Crystal	Symmetry	Case	Method	Remark	Result	observed
ZrMoSiN	R3m	on the lattice of ZrNbSiN	r²SCAN	-	mean density of states in a window of roughly ±0.2 eV centred on E_F 0.701 states/eV per atom; mean Fermi velocity ⟨v_F⟩ 3.087 10⁵ m/s	-
MgRuO3	R-3	-	GGA-PBEsol	-	net magnetization 0.00 μ_B/atom	-
Si6GeC5	P31m	-2% biaxial strain in the (0001) plane	PET-OMat-S (machine-learned potential)	-	strain energy 14.35 meV/atom; average in-plane stress (tensile positive) -10.08 GPa	-
ordered Zr0.5Ti0.5NiSi2	Pm	+4.5% biaxial strain in the (010) plane	WC	-	mean density of states in a window of roughly ±0.2 eV centred on E_F 0.364 states/eV per atom	-
Sn2PtSe6	P-3m1	+2.4% uniaxial strain along [11-20], other dimensions held	PBE+D3(BJ)	-	calculated electronic band gap 0.00 eV	-
ordered CoGa0.5Al0.5	P4/mmm	-0.8% biaxial strain in the (100) plane	GGA-PBEsol	-	atomic volume 11.4 Å³/atom	-
alpha-tungsten semicarbide	P-3m1	+0.8% biaxial strain in the (0001) plane	MACE-MPA-0 (machine-learned potential)	-	strain energy 2.052 meV/atom; average in-plane stress (tensile positive) 3.264 GPa	-
B2NP	P3m1	-	PET-OMat-S (machine-learned potential)	-	compression modulus 209 GPa	-
Ba2RuSnO6	P4/mmm	-	GGA-PBE	-	net magnetization 0.13 μ_B/atom	-
ordered Ba0.25Sr0.75SiN2	Cm	+3% biaxial strain in the (001) plane	revPBE+D3(BJ)	-	hole eff. mass (directional harmonic avg.) 0.852 m_0	-
Ca5Ge3H	I4/mcm	+4.5% shear strain between [100] and [001]	PET-OMat-S (machine-learned potential)	-	strain energy 4.970 meV/atom; tangential stress 1.459 GPa	-
Mg2CdZnO4	Pm	+0.8% biaxial strain in the (001) plane	GGA-PBEsol	-	atomic volume 13.0 Å³/atom	-
Pb3Hf2SnO9	P4/mmm	-	GGA-PBE	-	atomic volume 14.2 Å³/atom	-
Cd3HgSTe3	P3m1	-	Stillinger-Weber (force field)	-	atomic volume 31.4 Å³/atom	-
AuNiO2	P6_3/mmc	+3% uniaxial strain along [1-100]	GGA-PBEsol	-	net magnetization 0.20 μ_B/atom	-
cubic potassium silicofluoride	Fm-3m	+3% uniaxial strain along [111]	r²SCAN	without LO-TO splitting	top zone-centre optical mode 735 1/cm	unstrained K2SiF6 (Fm-3m): highest zone-centre phonon = 740 cm⁻¹ (powder, infrared absorption in Nujol mull)